Calculations on rock-salt gadolinium arsenide with optB86b-vdW yield a magnetization M of 3.50 μ_B/atom.

With OFR2, we obtain for β-brass (CuZn) (Pm-3m) an a of 2.903 Å. When it is measured, a = 2.951 Å (CsCl type (B2)).

Calculations on NaCl-type ytterbium monosulfide with RPBE yield a volume of 22.8 Å3/atom. As measured, it has a volume of 22.87 Å³/atom (diffraction).

With MS2, we obtain for L12 ScRh3 a volume of 14.7 Å3/atom. Experiment gives it a volume of 14.93 Å³/atom (diffraction).

With rev-vdW-DF2, we obtain for fcc aluminum a volume of 16.4 Å3/atom. Experiment gives Al (Fm-3m) a volume of 16.60 Å³/atom (diffraction).

With SCAN, we obtain for karrooite (magnesium dititanate) (Cmcm) an a of 3.723 Å, a lattice constant b of 9.695 Å and a unit cell dimension c of 9.983 Å. Experimentally, MgTi2O5 (Cmcm) has a = 3.739, b = 9.719, c = 10.016 Å (powder XRD, on the paper's own axes).

With DFT-PBE, we obtain for FeV2O4 (Fd-3m) a C33 of 227 GPa, a C44 of 51.1 GPa and a C66 of 51.1 GPa.

With LAK, we obtain for alpha-thorium dicarbide (C2/c) a volume of 16.2 Å3/atom. As measured, it has a volume of 14.69 Å³/atom (diffraction).

With LAK, we obtain for CaCu5-type lanthanum pentanickel (P6/mmm) a volume of 15.0 Å3/atom. Experiment gives it a volume of 14.46 Å³/atom (diffraction).

With DFT-PBEsol, we obtain for barium thulium copper oxide (BaTm2CuO5) (Pnma) a heat of formation of -2.85 eV/atom.

With r2SCAN+rVV10, we obtain for NaCl-type lanthanum monotelluride a heat of formation of -1.84 eV/atom. Experiment gives it a formation enthalpy of -279.2 kJ/mol (298 K, Knudsen effusion mass spectrometry).

Calculations on tetragonal TlInTe2 (I4/mcm) (on the r2SCAN+rVV10 structure) with HSE06 with spin-orbit coupling yield a calculated minimum direct band gap of 0.87 eV.